Task: estimate the MACE-MPA-0 (machine-learned potential) result for Ti3CoPt2Si3 [P3m1].
Answer: lowest optical phonon frequency at Γ (imaginary shown as negative) 41.75 cm^-1

Q: What does DFT-PBEsol give for WAlO4 [C2/m]?
A: The computed bandgap is 1.07 eV.

Q: What does PET-OMat-S (machine-learned potential) give for Zr6RuRh [I4/mmm]?
A: The bulk modulus is 113 GPa.

Task: estimate the DFT-PBEsol result for NiAgIn2 [P21/m].
Answer: lowest optical phonon frequency at Γ (imaginary shown as negative) 56.12 cm^-1

Task: estimate the r2SCAN+D3(BJ) result for C5H6N2O5 [P-1] (-2.4% (001) biaxial strain).
Answer: directionally averaged hole effective mass (harmonic mean) 2.301 m_0, ΔE vs. the undeformed cell 1.077 meV per atom and mean in-plane stress σ∥ (positive = tensile) -0.791 GPa

Q: What does PBEsol+DMFT give for Ni8Zn [I4/mmm] (-1% uniaxial strain along [110])?
A: The largest long-lived d-shell local moment in the paramagnetic state is 0.271 Bohr magnetons, the maximum instantaneous local moment of a d shell is 1.023 Bohr magnetons and the quasiparticle mass enhancement is 2.127.

Q: What does SCAN+rVV10 give for HfZr4Se5Te5 [P3m1]?
A: The D(E) averaged from about 0.4 eV below to about 0.4 eV above EF is 0.225 states/eV per atom.

Task: estimate the PBEsol+DMFT result for CaCu3O4 [Cmmm] (-1% uniaxial strain along [010]).
Answer: largest long-lived d-shell local moment in the paramagnetic state 0.472 Bohr magnetons, maximum instantaneous local moment of a d shell 0.911 Bohr magnetons and quasiparticle mass enhancement 3.629

Task: estimate the hybrid DFT (HSE06) result for Sc3Pd2Cu [P-3m1].
Answer: computed bandgap 0.00 eV

Task: estimate the LAK result for PbCd2SnS4 [Pmmm] (remark: doubtful: it includes the strain energy of another functional's geometry).
Answer: formation energy per atom -0.62 eV/atom

Task: estimate the DFT (r2SCAN) result for La2NiCuSi4 [Amm2] (biaxially strained by +2.4% in the (001) plane, cell otherwise fixed).
Answer: average nearest-neighbor distance 2.583 angstrom, d_min(Cu–first shell) 2.403 angstrom and longest Cu bond length in the first coordination shell 2.506 angstrom

Q: What does DFT (r2SCAN) give for V3Ru4Zn [R-3m]?
A: The elastic stiffness c33 is 422.1 GPa, the elastic stiffness c44 is 115.5 GPa, the ν (Hill average) is 0.303, the vL (polycrystal) is 6.540 km/s, the polycrystalline shear wave velocity is 3.474 km/s and the ΘD (elastic) is 488.3 K.

Q: What does r2SCAN+rVV10 give for MoO3-II [P21/m] (-1% (001) biaxial strain)?
A: The atomic volume is 12.2 Å³/atom.
In experiments on unstrained MoO3 (Pnma), the volume is 12.69 Å³/atom (diffraction).

Task: estimate the DFT (r2SCAN) result for Li2CrBr4 [C2/m] (+1.6% (010) biaxial strain).
Answer: magnetic moment 0.00 μ_B/atom

Task: estimate the DFT-PBEsol result for Mg2Y3In [P-3m1].
Answer: D(E) averaged from about 0.2 eV below to about 0.2 eV above EF 0.939 states/eV per atom, GH 30.22 GPa, polycrystalline Young's modulus (Hill) 76.04 GPa, elastic stiffness c11 110.6 GPa, elastic stiffness c12 31.29 GPa and elastic stiffness c13 16.52 GPa

Task: estimate the PET-OMat-S (machine-learned potential) result for MoGa12 [Im-3].
Answer: GH 9.10 GPa, polycrystalline Young's modulus (Hill) 20.62 GPa, elastic stiffness c11 30.11 GPa, elastic stiffness c12 -1.02 GPa, elastic stiffness c44 6.26 GPa and ν (Hill average) 0.133

Q: What does vdW-DF-cx give for YNiIn [C2/m]?
A: The D(E) averaged from about 0.2 eV below to about 0.2 eV above EF is 0.657 states/eV per atom.

Q: What does MACE-MPA-0 (machine-learned potential) give for Cu2TlAlSe4 [Aem2]?
A: The bulk modulus is 48 GPa.

Q: What does r2SCAN+rVV10 give for Ge2Bi2S2Te3 [R3m] (+1.6% (0001) biaxial strain)?
A: The strain perpendicular to the (0001) plane is -1.784 %.

Q: What does hybrid DFT (HSE06) give for Ti3S4Te2 [P-3m1]?
A: The D(E) averaged from about 0.2 eV below to about 0.2 eV above EF is 0.181 states/eV per atom.

Task: estimate the PBEsol+SOC result for SrSnSe3 [Pm-3m].
Answer: D(E) averaged from about 0.2 eV below to about 0.2 eV above EF 0.510 states/eV per atom

Q: What does OFR2 give for AuCl3 [P21/c] (shear strain of +4.5% between the [001] and [010] directions)?
A: The onset energy of strong light absorption (abs. coeff. 10/μm) is 1.689 eV, the reflectivity at 589 nm is 27.77 %, the index of refraction at 589 nm is 2.416, the k (589 nm) is 1.308, the index of refraction at 193 nm is 1.794 and the k (193 nm) is 0.317.

Q: What does SevenNet-l3i5 (machine-learned potential) give for Cu5PdNi2 [I4/mmm]?
A: The bulk modulus is 169 GPa.

Q: What does hybrid DFT (HSE06) give for LaZnSi2 [P21/m] (uniaxial strain ε = +1.5% along [100])?
A: The computed bandgap is 0.00 eV.